Computed values

* Cu4FeGa3Rh2O11 (space group P3m1): r2SCAN+U bulk modulus 184 GPa
* TaCo3B2 (space group P63/mmc): r²SCAN bulk modulus 297 GPa
* Na2CaMoO4 (space group Pmn21): r²SCAN bulk modulus 73 GPa
* BaGa4 (space group I4/mmm): r²SCAN bulk modulus 54 GPa
* Ge2ReO6 (space group P-31m): r²SCAN bulk modulus 261 GPa
* RhPtZn2 (space group P4/mmm): r²SCAN bulk modulus 198 GPa
* indium oxyfluoride (InOF) (space group P21/m): r2SCAN+rVV10 bulk modulus 132 GPa
* TaNb4Fe4Si4 (space group I4/m): r²SCAN bulk modulus 195 GPa
* rhombohedral antimony(III) selenide: r2SCAN+rVV10 bulk modulus 36 GPa [measured: Sb2Se3 (Pnma): bulk modulus = 30 GPa (powder, pressure-volume equation of state)]
* V8MoGe (space group P2/m): r²SCAN bulk modulus 189 GPa
* MnNi4 (space group I4/m): r²SCAN bulk modulus 188 GPa
* Ca2SBr2 (space group R-3m): r2SCAN+rVV10 bulk modulus 24 GPa
* V2Pd2N (space group R-3m): r²SCAN bulk modulus 196 GPa
* YNiZn4 (space group Cmmm): r²SCAN bulk modulus 103 GPa
* NbMn2AlC2 (space group P63/mmc): r²SCAN bulk modulus 180 GPa
* Co3Si (space group Cmcm): PBEsol bulk modulus 251 GPa